La$_{3}$NiIn$_{5}$ [#157], thallium substituting for indium (Tl$_\text{In}$) (9-fold site), 1 in 15 by DFT (r2SCAN) -> lattice constant a 7.706 Å, lattice constant c 4.652 Å, mean distance from the doped site to its 9 nearest neighbours 3.245 Å, change in volume per atom 0.208 %
Ba$_{3}$Pt$_{7}$Sn$_{2}$ [#12] by DFT (r2SCAN) -> lattice constant a 10.15 Å, lattice constant b 5.860 Å, lattice constant c 9.441 Å
Ge$_{8}$SSe$_{6}$Te [#6], bismuth substituting for germanium (Bi$_\text{Ge}$) (site 1 of 8), 1 in 16 by r²SCAN+rVV10 -> lattice constant a 8.971 Å, lattice constant b 3.838 Å, lattice constant c 11.19 Å, mean distance from the doped site to its 3 nearest neighbours 2.923 Å, change in volume per atom 0.649 %
PtSeTe [#12] by r²SCAN+D3(BJ) -> lattice constant a 12.50 Å, lattice constant b 3.891 Å, lattice constant c 12.42 Å
Ta2Co [I4/mcm], Ni substituting for Co, 1 in 8 by DFT (r2SCAN) -> lattice constant a 6.093 Å, lattice constant c 4.949 Å, mean distance from the doped site to its 10 nearest neighbours 2.584 Å, change in volume per atom 0.120 %
pyrochlore In$_{2}$Si$_{2}$O$_{7}$ by DFT (r2SCAN) -> lattice constant a 9.442 Å, density 6.278 g/cm³, mean distance to the nearest neighbour 1.865 Å, mean distance from In to its 2 nearest neighbours 2.044 Å [measured: a = 9.413 Å (powder, X-ray diffraction); In2Si2O7 (C2/m): density = 5112 kg/m³]
V$_{2}$IrTe$_{6}$ [#12] by DFT-PBEsol -> lattice constant a 19.11 Å, lattice constant b 3.953 Å, lattice constant c 5.605 Å, density 8.314 g/cm³, mean distance to the nearest neighbour 2.651 Å, β of the conventional cell 90.22 °
PdAl [P213], Nb substituting for Al, 1 in 16 by DFT (r2SCAN) -> lattice constant a 4.887 Å, mean distance from the doped site to its 7 nearest neighbours 2.664 Å, change in volume per atom 1.414 %
zeta′-Au$_{5}$Sn, vanadium substituting for gold (next to 9 Au and 3 Sn), 1 in 20 by DFT-PBEsol -> lattice constant a 5.084 Å, lattice constant c 14.30 Å, mean distance from the doped site to its 12 nearest neighbours 2.894 Å, change in volume per atom -0.528 %
RuRhPt$_{2}$Al$_{4}$ [#99] by DFT (r2SCAN) -> lattice constant a 3.074 Å, lattice constant c 11.66 Å, density 10.58 g/cm³, mean distance to the nearest neighbour 2.583 Å, shortest distance between two atoms 2.555 Å
BaVNiP2 [I-4m2] by DFT-PBEsol -> lattice constant a 3.860 Å, lattice constant c 12.51 Å, density 5.504 g/cm³, mean distance to the nearest neighbour 2.499 Å, shortest distance between two atoms 2.294 Å
Zn$_{2}$CuAg$_{12}$ [#71] by DFT (r2SCAN) (remark: doubtful: the k-mesh, or the interpolation on it, may be too coarse) -> lattice constant a 3.985 Å, lattice constant b 8.632 Å, lattice constant c 14.39 Å
WPt8 [I4/mmm] by DFT (r2SCAN) -> lattice constant a 8.395 Å, lattice constant c 3.914 Å, density 21.01 g/cm³, mean distance to the nearest neighbour 2.730 Å, mean distance from Pt to its 12 nearest neighbours 2.794 Å
Mg2TiO4 [P4122], Bi substituting for Mg (6-fold site), 1 in 8 by DFT (r2SCAN) -> lattice constant a 6.089 Å, lattice constant c 8.564 Å, mean distance from the doped site to its 6 nearest neighbours 2.313 Å, change in volume per atom 5.978 %
TiV4W [F-43m], Cr substituting for W, 1 in 4 by DFT (r2SCAN) -> lattice constant a 6.987 Å, mean distance from the doped site to its 16 nearest neighbours 2.915 Å, change in volume per atom -0.869 %
ZrIrP [Pnma], Te substituting for P, 1 in 8 by DFT (r2SCAN) -> lattice constant a 6.593 Å, lattice constant b 3.873 Å, lattice constant c 7.456 Å, mean distance from the doped site to its 9 nearest neighbours 2.762 Å, change in volume per atom 3.191 %